Q: What does SCAN give for WRe7 [P2/m] (on the lattice of WMo7) (remark: doubtful: a control may not isolate what it is meant to, or may not be quite as described)?
A: The electronic density of states near the Fermi level (within about 0.2 eV) is 0.862 states/eV per atom.

Q: What does PBE+D3(BJ) give for trigonal Se [P3221, #154] (at 4 gigapascals)?
A: The average volume per atom is 21.8 Å^3/atom.
Experiment gives Se (P3221) at ambient pressure a volume of 27.10 Å³/atom (diffraction).

Task: estimate the PBE result for orthorhombic Ba2Cr2Ge3Ir4 [Cmcm, #63].
Answer: a 11.58 Å, lattice parameter b 6.843 Å and unit-cell parameter c 11.69 Å

Q: What does PBEsol give for SnSiC2 [P-4m2] (+3% biaxial strain in the (110) plane)?
A: The strain perpendicular to the (110) plane is -2.577 %.

Task: estimate the PBEsol result for an ultrathin sheet of As2Br2TaV (-0.5% in-plane biaxial strain).
Answer: average nearest-neighbor distance ⟨dNN⟩ 2.520 Å, thickness t measured between outermost atomic centres 3.390 Å, shortest V–neighbor distance in the first coordination shell 2.481 Å and longest V bond length in the first coordination shell 2.577 Å

Q: What does r2SCAN give for cubic ordered Rb0.5K0.5CaF3 [Fm-3m, #225] (under uniaxial strain of +1% in the [001] direction) (remark: doubtful)?
A: The hole effective mass (harmonic mean over directions) is 3.737 m_e.

Task: estimate the r2SCAN result for rhombohedral Al2As5BGaIn [R3m, #160].
Answer: enthalpy of formation -0.27 eV/atom

Task: estimate the PBE result for trigonal ordered Mg0.25Cd0.25Zn0.5S [P3m1, #156] (under uniaxial strain of +1.5% in the [11-20] direction).
Answer: a 3.967 Å, unit-cell parameter c 13.02 Å, ρ_calc 3.665 g/cm^3, average nearest-neighbor distance ⟨dNN⟩ 2.397 Å, shortest Zn–neighbor distance in the first coordination shell 2.346 Å and longest Zn bond length in the first coordination shell 2.419 Å

Task: estimate the PBE result for CuAu-ordered GaP0.5As0.5 [P-4m2, #115] (biaxial ε∥ = -3%, (001) plane) (remark: without LO-TO splitting).
Answer: maximum zone-center phonon frequency (no LO-TO splitting) 355 cm^-1

Task: estimate the PBEsol result for face-centered cubic Ru.
Answer: electronic density of states near the Fermi level (within about 0.2 eV) 1.050 states/eV per atom, Voigt–Reuss–Hill shear modulus 200.0 GPa, modulus of elasticity (Hill average) 502.2 GPa, energy relative to hcp 129.2 meV per atom, Poisson's ratio νH in the Hill approximation 0.255 and vL (polycrystal) 6.963 km s⁻¹
Experimentally, Ru (P63/mmc) has a shear modulus of 168.6 GPa. Experimentally, Ru (hcp, P63/mmc) has a Young's modulus of 414 GPa (293 K, static), a Poisson's ratio of 0.25 and a longitudinal speed of sound of 6530 m/s (293 K).

Q: What does revTPSS give for orthorhombic O4SiZr [Cmmm, #65]?
A: The calculated minimum direct energy gap is 1.455 eV.

Q: What does PBE+D3(BJ) give for trigonal Al2AsB4N5 [P3m1, #156] (remark: doubtful: the k-mesh, or the interpolation on it, may be too coarse)?
A: The electronic density of states near the Fermi level (within about 0.4 eV) is 0.162 states/eV per atom.

Task: estimate the PBE+SOC result for monoclinic ordered Hf0.5Ti0.5Ge [P21/m, #11] (keeping the HfTiSi2 lattice).
Answer: calculated energy band gap 0.00 eV

Task: estimate the r2SCAN result for orthorhombic AlAs2Ga2Sb [Imm2, #44] (under uniaxial strain of -0.75% in the [100] direction).
Answer: strain energy 0.510 meV per atom and uniaxial tensile stress (negative in compression) -0.834 GPa

Q: What does PBE+D3(BJ) give for LiBiI4 [C2/m]?
A: The average volume per atom is 36.2 Å^3/atom.

Q: What does WC give for PdNiAgIn2 [P3m1] (+1.5% biaxial strain in the (0001) plane)?
A: The electronic density of states near the Fermi level (within about 0.2 eV) is 0.513 states/eV per atom.

Task: estimate the GW (G₀W₀@PBE) result for GeTiO3 [Pm-3m] (remark: doubtful: the step to a band edge, which was taken from another method's bands, may not hold here).
Answer: calculated energy band gap 2.98 eV

Q: What does PBE give for monoclinic ordered Ga0.75Al0.25N [Pm, #6] ((001) biaxial strain, ε∥ = +2%, ε⊥ = 0)?
A: The calculated energy band gap is 2.08 eV.
Experimentally, Ga0.75Al0.25N (alloy, amorphous) has an optical gap of 4.1 eV (film, from transmission cutoff near 300 nm, UV-visible transmission).

Task: estimate the PBEsol result for Ba2HfTe4 [I4/mmm].
Answer: ρ_calc 6.184 g/cm^3, average nearest-neighbor distance ⟨dNN⟩ 2.953 Å, a 5.480 Å, unit-cell parameter c 17.23 Å and mean distance d_avg of the 6 nearest atoms from the Hf site 2.787 Å

Q: What does MACE-MPA-0 (machine-learned potential) give for Mg3Zn4O7 [Cm] (Cm order with 43% unlike pairs)?
A: The enthalpy of formation is -2.08 eV/atom.

Task: estimate the PBE result for an ultrathin sheet of ordered In0.5Ga0.5S0.5Se0.5 (-1.5% in-plane biaxial strain).
Answer: strain energy 4.081 meV per atom and average in-plane stress σ2D (+ tensile, − compressive) -1.242 N/m

Q: What does PBEsol give for Hf4ZrN5 [R-3m]?
A: The electronic density of states near the Fermi level (within about 0.2 eV) is 0.327 states/eV per atom.

Q: What does GLLB-SC give for monoclinic Cs2F2GaH4Li [C2/m, #12] (under uniaxial strain of +1% in the [001] direction)?
A: The calculated minimum direct energy gap is 5.251 eV.

Q: What does PET-MAD-S 1.6 (machine-learned potential) give for rhombohedral Au5Bi [R32, #155] (under uniaxial strain of +1.6% in the [1-100] direction)?
A: The strain energy is 0.413 meV per atom and the uniaxial tensile stress (negative in compression) is 0.374 GPa.